First-principles data

## ordered Nb0.5Ta0.5Al5 (P312)
vdW-DF-cx results
remark: doubtful
density of states N(E) averaged over approximately E_F ± 0.4 eV: 0.485 states/eV per atom

## GaAlN2 (P3m1), -1.5% biaxial strain in the (0001) plane
PET-MAD-S 1.6 (machine-learned potential) results
atomic volume: 11 Å³/atom

## RbNbO3 (rubidium niobate) (Amm2), constrained to the KNbO3 lattice
DFT (PBEsol) results
average nearest-neighbor distance: 2.084 angstrom
average Rb-site bond length (12 nearest neighbors): 2.832 angstrom

## TiMo (R-3m), P = 3 GPa
revTPSS results
density of states N(E) averaged over approximately E_F ± 0.2 eV: 1.212 states/eV per atom
average Fermi velocity: 4.199 10⁵ m/s

## PbSbS2Br (C2/m)
SevenNet-l3i5 (machine-learned potential) results
ΔH_f: -0.5 eV atom⁻¹

## KSbO3 (R-3), +6.75% shear strain between [0001] and [11-20]
r2SCAN meta-GGA results
calculated E_g^dir: 3.771 eV

## Li7TaO6 (R3)
DFT (PBE) results
calculated energy gap: 4.5 eV

## LaBiAl2O6 (P-3m1)
r2SCAN meta-GGA results
atomic volume: 13 Å³/atom

## NbP (niobium monophosphide) (I4_1md), +3% uniaxial deformation along [001], cell otherwise fixed
DFT (PBEsol) results
lowest optical-branch frequency at the BZ center (negative for an imaginary mode): 177.6 cm⁻¹

## ordered In0.5Al0.5N (P3m1), under uniaxial strain of +3% in the [0001] direction
PET-MAD-S 1.6 (machine-learned potential) results
strain energy per atom: 10.99 meV per atom
uniaxial stress (tension positive): 9.215 GPa

## PdTe2 (Pa-3), at 1 GPa
DFT (PBEsol) results
remark: without LO-TO splitting
highest Γ-point phonon frequency: 175 cm⁻¹

## Mg2Hg4Se3Te3 (P3m1)
RPBE+D3 results
ΔH_f: -0.3 eV atom⁻¹

## AgYO2 (P6_3/mmc)
DFT (PBE) results
calculated energy gap: 2.7 eV

## zinc-blende ZnS (F-43m)
PET-MAD-S 1.6 (machine-learned potential) results
atomic volume: 20 Å³/atom
observed: volume 19.84 Å³/atom (diffraction)

## LiAg2Ga (Fm-3m)
DFT (PBEsol) results
atomic volume: 15 Å³/atom

## rock-salt indium mononitride (Fm-3m)
r2SCAN meta-GGA results
Voigt–Reuss–Hill shear modulus: 110.0 GPa
Hill-averaged Young's modulus: 275.8 GPa
relative energy vs. the wurtzite polymorph: 168.9 meV per atom
Poisson's ratio (Voigt–Reuss–Hill average): 0.253
v_L (polycrystal): 6.266 km/s

## MgY2Te4 (P-6m2), (0001) plane strained biaxially by +1%
MACE-MPA-0 (machine-learned potential) results
remark: without LO-TO splitting
highest Γ-point phonon frequency: 256 cm⁻¹

## B1 aluminium nitride
DFT-LDA results
bulk modulus K: 275 GPa
observed: bulk modulus 221 GPa (rock-salt, high-pressure phase, zero-pressure value, energy-dispersive XRD)

## B2NP (C2/m)
DFT-LDA results
ΔH_f: -0.4 eV atom⁻¹

## Ba2PbSnO6 (C2/m)
DFT (PBE) results
electron effective mass m*: 0.67 m₀

## WVSe4 (P-6m2), constrained to the WMoSe4 lattice
DFT-LDA results
calculated energy gap: 0.0 eV

## LaEuP2O8 (I-4m2), (110) plane strained biaxially by +1%
DFT (PBEsol) results
atomic volume: 13 Å³/atom

## NaAu5 (P6/mmm)
PET-OMat-S (machine-learned potential) results
atomic volume: 21 Å³/atom

## Mg4ZrSnO8 (P2/m), (001) plane strained biaxially by +1.5%
DFT (PBEsol) results
strain energy per atom: 3.940 meV per atom
average in-plane stress (tensile positive): 3.921 GPa

## YTaO4 (yttrium orthotantalate) (P2_1/c)
HSE06 hybrid DFT results
calculated E_g^dir: 4.223 eV
observed: YTaO4 (C2/c): band gap 5.0 eV (transmittance)

## chair graphane (CH)
GLLB-SC results
calculated energy gap: 5.9 eV

## ordered CuGa0.5Al0.5O2 (P-3m1)
DFT (PBE) results
atomic volume: 11 Å³/atom

## HfPtS4 (P2/m), under uniaxial strain of +3% in the [100] direction
GW (G0W0 from PBE) results
calculated energy gap: 1.5 eV

## PbSnCl4, two-dimensional structure
HSE06@PBE results
calculated energy gap: 3.3 eV

## ordered Sc0.25In0.375Al0.375N (Cmm2), shear strain of +1.5% between the [100] and [001] directions
DFT (PBE) results
average nearest-neighbor distance: 2.016 angstrom
shortest In nearest-neighbour distance: 2.161 angstrom
longest center-to-vertex distance in the In coordination polyhedron: 2.189 angstrom

## L21 TiAlRu2
DFT (PBE) results
bulk modulus K: 210 GPa

## Sn4O7Te (Pmm2), constrained to the Zr4O7Te lattice
DFT (PBEsol) results
density of states N(E) averaged over approximately E_F ± 0.4 eV: 0.142 states/eV per atom